| crystal | space group | case | functional | atomic volume [Å3/atom] | experiment |
|---|---|---|---|---|---|
| ZrSi5N8 | F-43m | - | PET-OMAD-S (machine-learned potential) | 9.2 | - |
| InSc3Y3N7 | R3m | ε_biax = -0.75% in the (0001) plane | PET-OMat-S (machine-learned potential) | 12.9 | - |
| lead zirconate titanate 50/50 | P4mm | - | PET-MAD-S 1.6 (machine-learned potential) | 13.7 | - |
| BiHgCaF | P4/nmm | - | optB88-vdW | 22.7 | - |
| silicon(IV) selenide | Ibam | ε_biax = +1.5% in the (100) plane | PBE+D3(BJ) | 27.6 | unstrained SiSe2 (Ibam): volume 28.28 Å³/atom (diffraction) |
| GeSc2Se2Te2 | Imm2 | -0.5% uniaxial strain along [010] | PET-OMAD-S (machine-learned potential) | 25.3 | - |
| CdSnCs2I6 | P4/m | ε_biax = +1.5% in the (100) plane | SevenNet-0 (machine-learned potential) | 47.2 | - |
| HgCdSe2 | P3m1 | ε_biax = -0.5% in the (0001) plane | PET-MAD-S 1.6 (machine-learned potential) | 29.2 | - |
| ZrHfN2 | P-6m2 | uniaxial strain ∥ [0001]: +3.6% | PET-MAD-S 1.6 (machine-learned potential) | 12.1 | - |
| GaTlMg10 | C2 | ε_biax = -1.5% in the (001) plane | LAK | 21.6 | - |
| WNbTaC3 | P3m1 | uniaxial strain ∥ [0001]: -0.75% | r2SCAN | 10.9 | - |
| Ti2GaAl | P4/mmm | +3% uniaxial strain along [110] | MACE-MPA-0 (machine-learned potential) | 16.1 | - |
| SiGe | R-3m | ε_biax = -1% in the (0001) plane | Tersoff (force field) | 21.0 | - |
| GeSnSSe | P4/mmm | - | PBE | 24.0 | - |
| Cd2GeZnO4 | Amm2 | at 6 GPa | LDA | 11.5 | - |
| GeSiO4 | I41md | - | SevenNet-0 (machine-learned potential) | 8.9 | - |
| InCu3O2 | Pmma | at 16 GPa | r2SCAN | 12.0 | - |
| Ti2VS2Se4 | P3m1 | - | PBE+D3(BJ) | 19.1 | - |
| Pt2InP | Pmn21 | +2% uniaxial strain along [001] | PET-OMAD-S (machine-learned potential) | 16.8 | - |
| SnPbK2H6 | P4/mmm | - | r2SCAN | 17.1 | - |
| Fe12Ti2P7 | P-6 | - | PBE | 11.3 | - |
| Bi2GaIn | R3m | - | LDA | 33.4 | - |
| BiSbTe3 | R3m | at p = 4 GPa | PET-MAD-S 1.6 (machine-learned potential) | 30.3 | - |
| ZnMgSiO4 | Imma | ε_biax = -0.8% in the (001) plane | MACE-MPA-0 (machine-learned potential) | 10.1 | - |